[r²SCAN] Rb8K8Na7InAl8F48 (space group Fm-3m): volume = 14.1 Å³/atom
[r²SCAN] KZnGaP2 (space group I-4m2): volume = 22.0 Å³/atom
[r2SCAN+rVV10] K2Ba3Bi3 (space group P6_3/mcm): volume = 43.5 Å³/atom
[r²SCAN] rhombohedral nickel(II) selenide: volume = 16.1 Å³/atom; vs lab value: NiSe (P63/mmc): volume = 15.55 Å³/atom (diffraction)
[r²SCAN] Sr2GaPaO6 (space group P2_1/c), nonmagnetic calculation: volume = 13.8 Å³/atom
[r²SCAN] Hf23Ti8MoO64 (space group Cm): volume = 10.9 Å³/atom
[r²SCAN] BeSiN2 (space group Pmc21): volume = 8.3 Å³/atom; vs lab value: BeSiN2 (Pna21): volume = 8.36 Å³/atom (diffraction)
[r²SCAN] TaSi2N4 (space group P63/mmc), no spin: volume = 10.8 Å³/atom
[r²SCAN] LiGd2SiB3O10 (space group P2_1): volume = 9.6 Å³/atom
[r2SCANh] Li3CuTa8O22 (space group R3): volume = 11.9 Å³/atom
[r²SCAN] Ni6GeAsP (space group P-62c): volume = 11.6 Å³/atom
[PBE0] KAc2O2N (space group P-3m1): volume = 20.4 Å³/atom
[r²SCAN] PaRu2Ge2 (space group I4/mmm): volume = 17.5 Å³/atom
[r²SCAN] TaW2As (space group P4/nmm): volume = 16.6 Å³/atom
[r²SCAN] La2YIr (space group Pnma): volume = 30.4 Å³/atom
[r2SCAN+rVV10] KSiB3 (space group R-3m): volume = 12.8 Å³/atom
[r2SCAN0] Ba7Ca8SnO16 (space group Pmn2_1): volume = 17.3 Å³/atom
[r²SCAN] Hf3OsSi3 (space group Cmcm): volume = 16.5 Å³/atom
[r2SCAN+rVV10] CaMg3Se4 (space group P4/mmm): volume = 21.8 Å³/atom
[r2SCAN+rVV10] spinel cadmium orthosilicate: volume = 11.6 Å³/atom
[r2SCAN+rVV10] Y2Sn2Se5 (space group P-3m1): volume = 27.9 Å³/atom
[r²SCAN] Nb3Cu2Tl2 (space group I4/mmm): volume = 18.8 Å³/atom
[r2SCANh] Au2In22ZrGe8S44 (space group P-1), nonmagnetic calculation: volume = 23.5 Å³/atom
[HSE] LiCu3Si2O6 (space group C2/m): volume = 9.3 Å³/atom